M06-SX gives ordered W₀.₂₅Mo₀.₇₅Se₂ [#187] (-3% isotropic strain within the (0001) plane) a calculated E_g (direct) of 2.446 eV.
PBEsol gives Mg₆Te₅Se [#12] ([001]–[010] shear strain: +2.4%) a calculated E_g (direct) of 0.529 eV.
TPSSh gives corundum-type Mg₄Ta₂O₉ [#165] a calculated E_g (direct) of 5.372 eV.
ωB97X predicts that C10H7Sb3 [P-1] has a calculated E_g (direct) of 5.488 eV.
GW (G₀W₀@HSE06) gives Ti3Pt4Bi4 [I-42m] (+2% biaxial strain in the (100) plane, other dimensions held) a calculated E_g (direct) of 1.208 eV.
GW (G₀W₀@HSE06) predicts that Cs₂Ag₂HfS₄ [#21] has a calculated E_g (direct) of 4.090 eV.
LDA gives LiHfRhSn [#216] a calculated E_g (direct) of 1.970 eV.
MS-PBEl predicts that LiLa2O3H [Immm] (+3% shear strain between [100] and [010]) has a calculated E_g (direct) of 3.060 eV.
LDA gives hafnium tetrachloride (HfCl₄) [#13] (-2% isotropic strain within the (001) plane) a calculated E_g (direct) of 3.655 eV.
DD-r2SCANH predicts that boron nitride (BN) [#187] (+3% uniaxial deformation along [11̄00]) has a calculated E_g (direct) of 6.734 eV. When BN (hexagonal (layered), P63/mmc) is measured, the smallest direct gap is 6.42 eV (film, 300 K, photocurrent excitation spectroscopy).
DD-r2SCANH predicts that C₂₀H₂₈I₂O₄ [#14] has a calculated E_g (direct) of 6.278 eV.
HSE06 gives Cd₃SbCl₃ [#6] a calculated E_g (direct) of 1.324 eV.